DFT results

MgSc2Ir [Fm-3m]
functional: DFT-PBEsol
mean atomic volume: 18.1 Å^3/atom

orthorhombic ordered AlAs0.5Sb0.5 [Pmc21]
functional: optB88-vdW
mean atomic volume: 27.1 Å^3/atom

tetragonal AuAg7Ti4 [I4mm]
functional: PET-OMat-S (machine-learned potential)
mean atomic volume: 17.6 Å^3/atom

tetragonal YLaC4 [P4/nmm]
functional: PET-OMAD-S (machine-learned potential)
mean atomic volume: 15.1 Å^3/atom

orthorhombic W3VC4 [Fmm2]
functional: DFT-PBEsol
mean atomic volume: 10.0 Å^3/atom

Zn4SSePo2 [I-42m]
functional: DFT (LDA)
mean atomic volume: 25.5 Å^3/atom

orthorhombic GaInCa2PN [Imm2]
functional: DFT-PBEsol
mean atomic volume: 20.5 Å^3/atom

HfCl2Br2 [P2/c]
functional: PET-MAD-S 1.6+D3(BJ) (machine-learned potential)
mean atomic volume: 30.1 Å^3/atom

Pb5STe4 [C2/m]
functional: DFT-r2SCAN
mean atomic volume: 33.1 Å^3/atom

monoclinic Pd2Sc2Ge [C2/c]
functional: PET-OMat-S (machine-learned potential)
mean atomic volume: 18.0 Å^3/atom

monoclinic Al2Ag2S3O [C2]
functional: DFT-PBEsol
mean atomic volume: 19.8 Å^3/atom

monoclinic Y3Ca3AsP2S3 [Cm]
functional: PET-MAD-S 1.6 (machine-learned potential)
mean atomic volume: 23.8 Å^3/atom

BaOsCoO6 [P312]
functional: DFT-r2SCAN
mean atomic volume: 14.0 Å^3/atom

monoclinic Ga7Cu2Sr3 [C2/m]
functional: DFT-r2SCAN
mean atomic volume: 20.1 Å^3/atom

orthorhombic SiO2 [P212121]
functional: PET-OMat-S (machine-learned potential)
mean atomic volume: 15.3 Å^3/atom
lab value: volume = 15.57 Å³/atom (diffraction)

AlPSe3 [R3]
functional: PET-OMAD-S+D3(BJ) (machine-learned potential)
mean atomic volume: 20.6 Å^3/atom

cubic ZrS2 [Fd-3m]
functional: DFT (LDA)
mean atomic volume: 22.0 Å^3/atom

tetragonal Ga2S3 [I41md]
functional: SevenNet-0 (machine-learned potential)
mean atomic volume: 25.6 Å^3/atom
lab value: Ga2S3 (Cc): volume = 21.34 Å³/atom (294 K, diffraction)

orthorhombic TiZr2O4 [Fmmm]
functional: DFT-PBEsol
mean atomic volume: 11.5 Å^3/atom

ZrCoNiIn [F-43m]
functional: BEEF-vdW
remark: doubtful
mean atomic volume: 15.9 Å^3/atom

monoclinic PtSnS2Se2 [C2/m]
functional: PET-OMat-S+D3(BJ) (machine-learned potential)
remark: doubtful: it relaxed to a cell whose proportions differ from the given one's by over 8%
mean atomic volume: 21.1 Å^3/atom

MgIrO4 [P21/c]
functional: DFT-r2SCAN
mean atomic volume: 10.8 Å^3/atom

Sn7SiC4Ge4 [Cm]
functional: DFT-PBEsol
mean atomic volume: 20.5 Å^3/atom

Y8CoCu3S4 [Cm]
functional: MACE-MPA-0 (machine-learned potential)
mean atomic volume: 21.6 Å^3/atom

monoclinic Y6P2SbAs3 [Cm]
functional: DFT-HSE06
mean atomic volume: 24.7 Å^3/atom

monoclinic ZnSn3O4 [Pm]
functional: rVV10
mean atomic volume: 19.3 Å^3/atom

cubic InMgLi2 [Fm-3m]
functional: PET-OMAD-S (machine-learned potential)
mean atomic volume: 18.3 Å^3/atom

tetragonal Pt4Rh5 [I4/mmm]
functional: DFT-r2SCAN
mean atomic volume: 14.4 Å^3/atom

orthorhombic HgAgNb3 [Fmm2]
functional: HISS
mean atomic volume: 18.2 Å^3/atom

Pd2AsTe [P21/c]
functional: r2SCAN+D3(BJ)
mean atomic volume: 19.3 Å^3/atom

lithium niobate-type TiMgO3
functional: DFT-HSE06
mean atomic volume: 10.1 Å^3/atom
lab value: TiMgO3 (R-3): volume = 10.25 Å³/atom (diffraction)

tetragonal WU2 [I4/mmm]
functional: DFT-r2SCAN
mean atomic volume: 18.9 Å^3/atom